DFT results

According to a learned potential, on a structure that the potential relaxed and DFT didn't, LiTcGe2 (space group Fm-3m) has a volume after relaxation with a machine-learning interatomic potential instead of DFT of 14.12 Å³ per atom, a ΔE_f with both energy and relaxation from an ML potential instead of DFT of -0.037 eV per atom and a MLIP energy above competing phases (MLIP-relaxed structure, no DFT relaxation) of 278 meV/atom.
At the r2SCAN meta-GGA level, TlCuZrS3 (space group Cmcm) (non-spin-polarized) shows a calculated E_g (direct) of 0.91 eV.
At the r2SCAN meta-GGA level, Ti2NbN2 (space group I4/mmm) shows a formation energy of -1.52 eV per atom.
Experiment gives MgAl2O4 (cubic, Fd-3m) a shear modulus of 107 GPa (polycrystal, 293 K) and a Young's modulus of 271 GPa (polycrystal, 293 K). According to r2SCAN meta-GGA, MgAl2O4 (space group P2/c) has a modulus of rigidity of 102 GPa and a Young modulus of 253 GPa.
According to r2SCAN meta-GGA, GdRu5Si3 (space group P4/nmm) has a magnetic moment per atom of 0.58 μB per atom.
At the r2SCAN+U level, ScZr2V2F15 (space group R3c) (remark: the magnetic order is undecided) shows a magnetic moment per atom of 0.00 μB per atom.
According to r2SCAN+rVV10, Ca2CdCl6 (space group C2/c) has a formation energy of -2.28 eV per atom.
At the r2SCAN+rVV10 level, LaPtAu (space group Pnma) shows a bulk modulus B of 111 GPa.
According to DD-RSH-CAM with spin-orbit coupling, SrCaHf2O6 (space group R3) has a calculated difference between the lowest direct and fundamental band gaps (E_dir − E_g) in DD-RSH-CAM of 0.07 eV.
According to r2SCAN meta-GGA, a (010) slab of CuGe2P3 (space group Cc) has an E_vac − E_F of 4.90 eV.
When TaB2 (P6/mmm) is measured, the volume is 8.81 Å³/atom (diffraction) and the formation enthalpy is -209.2 kJ/mol (298 K). At the DFT (PBEsol) level, AlB2-type TaB2 (compare: elements) shows a V_0 (PBEsol) of 9.03 Å³ per atom and an E_form at the PBEsol level of -0.716 eV per atom.
According to r2SCAN+U+rVV10, Tl2CuFeCl6 (space group P2_1/c) has a formation energy of -1.05 eV per atom.
According to r2SCAN+rVV10, CdMn2S4 (space group I4_1/amd) has a calculated VBM–CBM gap of 0.26 eV.
At the DFT (PBE) level, Ba2NdMoO6 (space group I4/m) shows a formation energy of -2.70 eV per atom.
At the r2SCANh level, KLi3TiO4 (space group Fmm2) shows a calculated VBM–CBM gap of 5.72 eV.
At the r2SCAN meta-GGA level, Sr2CoTeO6 (space group P21/c) shows a magnetic moment per atom of 0.00 μB per atom.
According to an optimally tuned hybrid (PBE-based), johachidolite (CaAlB3O7) has a min. direct gap minus E_g (optimally tuned hybrid DFT) of 0.00 eV, a short-range HFX fraction α_SR (tuned) of 35.9 % and a quadratic spread of the Wannier function used to tune the functional of 0.85 Å².
Experiment gives Mn(OH)2 (P-3m1) an ordered moment of 4.95 μB (for Mn, at a low temperature). At the r2SCAN+rVV10 level, pyrochroite Mn(OH)2 shows a maximum local magnetic moment of 4.25 Bohr magnetons, a saturation magnetic polarisation J_s of 0.00 T and a ferromagnetic stabilization energy relative to the lowest competing magnetic order of -8.5 meV per magnetic atom.
At the HSE06 hybrid DFT level, LiSc(CO3)2 (space group R-3) shows a magnetic moment per atom of 0.00 μB per atom.
At the r2SCAN meta-GGA level, U2WOs2 (space group Cmcm) shows a maximum local magnetic moment of 0.82 Bohr magnetons, a saturation magnetic polarisation J_s of 0.00 T and a Fermi-level spin polarization magnitude of 0.0 %.
According to r2SCAN+rVV10, Rb2AsTe3 (space group P2) has a formation energy of -0.66 eV per atom.
According to r2SCAN meta-GGA, Cs2LiAlF6 (space group R-3m) has a volume per atom of 15.4 Å³ per atom.
According to r2SCAN+U, Ba4Cu3FeO8 (space group P42/mmc) has a formation energy of -2.05 eV per atom.
Experiment gives LiO3 (Imm2) a volume of 9.78 Å³/atom (diffraction). At the r2SCAN meta-GGA level, LiO3 (space group P4_2/ncm) shows a volume per atom of 13.5 Å³ per atom.
At the r2SCAN meta-GGA level, PdSn2 (space group I4/mcm) shows a magnetic moment per atom of 0.00 μB per atom.
According to HSE06 hybrid DFT, Cs2SnAs2 (space group Ibam) has a calculated E_g (direct) of 2.01 eV.
At the HSE06 hybrid DFT level, FeTeSe (space group Pmn2_1) shows a calculated VBM–CBM gap of 1.32 eV.
At the DFT (PBE) level, PrOs2Si2 (space group I4/mmm) shows a bulk modulus B of 146 GPa.
According to r2SCAN meta-GGA, HfReSi (space group P-62m) has a volume per atom of 15.7 Å³ per atom.
According to HSE06+D3, PbPdO2 (space group Imma) has a calculated E_g (direct) of 1.36 eV, a ρ_calc of 9.83 g/cm^3 and an E_hull (compound itself excluded from the hull) of -34 meV/atom.
According to r2SCAN+rVV10, Te2Se (space group C2) has a ρ_calc of 5.90 g/cm^3, an E_hull (compound itself excluded from the hull) of -9 meV/atom and a cohesive energy (E_coh) of 2.59 eV per atom.
Measurements on FeAl2O4 (Fd-3m) find a formation enthalpy of -1966.5 kJ/mol (hercynite, 298 K). According to r2SCAN meta-GGA, FeAl2O4 (space group Fd-3m) has a formation energy of -2.72 eV per atom.